At the HSE06+D3 level, C₁₀H₂F₄O₂Se (P-1) shows a cell volume per atom of 12.3 Å^3/atom.

According to GGA-PBEsol, Pb₅Se₅Te (C2/m) has a cell volume per atom of 30.0 Å^3/atom.

According to LDA, SrAuGa₆ (P4/mmm) has a cell volume per atom of 19.4 Å^3/atom.

According to GGA-PBEsol, Fe₄Co₂PdNi (P4mm) (ε_[110] = -2%, uniaxial) has a cell volume per atom of 11.5 Å^3/atom.

According to HSE, Y₂BiN₂ (I4/mmm) has a cell volume per atom of 22.7 Å^3/atom.

According to PET-OMat-S (machine-learned potential), Ni₂AgSb (P4/mmm) has a cell volume per atom of 15.0 Å^3/atom.

As measured, unstrained Y2Si2O7 (P21/m) has a volume of 12.79 Å³/atom (diffraction). According to MACE-MPA-0 (machine-learned potential), y-Y₂Si₂O₇ (under biaxial strain of +1% in the (010) plane) has a cell volume per atom of 13.5 Å^3/atom.

According to LDA, NpAl2 (Fd-3m) has a cell volume per atom of 18.1 Å^3/atom.

At the rVV10 level, NbHf₂Te₃SSe₂ (Cm) shows a cell volume per atom of 27.1 Å^3/atom.

According to PET-MAD-S 1.6 (machine-learned potential), Pb₃HgTe₄ (P4/mmm) (under 6 GPa pressure) has a cell volume per atom of 29.9 Å^3/atom.

According to r²SCAN, MgNiGaO₄ (Imma) (under biaxial strain of +1% in the (100) plane) has a cell volume per atom of 10.0 Å^3/atom.

At the HSE level, half-Heusler TiNiGe shows a cell volume per atom of 14.7 Å^3/atom.

According to HSE, In₂TaPO₈ (Cmmm) (under 6 GPa pressure) has a cell volume per atom of 10.7 Å^3/atom.

At the PET-OMat-S (machine-learned potential) level, LuMn₆Se₈ (Fm-3m) (ε_[111] = +2%, uniaxial) (remark: not the ground state) shows a cell volume per atom of 29.9 Å^3/atom.

At the PET-MAD-S 1.6 (machine-learned potential) level, InTlF₆ (R-3) (remark: doubtful: it relaxed to a cell whose proportions differ from the given one's by over 8%) shows a cell volume per atom of 15.0 Å^3/atom.

As measured, SbF3 (Ama2) has a volume of 16.76 Å³/atom (diffraction). According to rev-vdW-DF2, SbF₃ (Ama2) (remark: doubtful: two programs disagree under rev-vdW-DF2) has a cell volume per atom of 15.6 Å^3/atom.

According to PET-OMAD-S (machine-learned potential), V₆PdSn (P3) has a cell volume per atom of 14.0 Å^3/atom.

According to r2SCAN+D4, C₇H₄F₂Se (P2₁/m) (under 0.5 GPa pressure) has a cell volume per atom of 12.9 Å^3/atom.

At the SevenNet-0 (machine-learned potential) level, Ta₅Nb₃Mn₄In₄ (I4mm) (under 2.5 GPa pressure) shows a cell volume per atom of 17.2 Å^3/atom.

At the HSE level, Cs₂Li₂ZrSe₄ (C222) shows a cell volume per atom of 32.6 Å^3/atom.

At the GGA-PBEsol level, In₃Al₂P₃As₂ (R3m) (under 1 GPa pressure) shows a cell volume per atom of 24.0 Å^3/atom.

At the PET-OMat-S (machine-learned potential) level, Cd₆S₂SeTe₃ (C2/m) shows a cell volume per atom of 25.3 Å^3/atom.

Experiment gives unstrained W (Im-3m) a volume of 15.85 Å³/atom (298 K, diffraction). At the MACE-MPA-0 (machine-learned potential) level, W (Im-3m) (ε_[110] = -0.5%, uniaxial) shows a cell volume per atom of 16.0 Å^3/atom.

At the GGA-PBEsol level, BaCuPb₂ (Cmcm) shows a cell volume per atom of 28.6 Å^3/atom.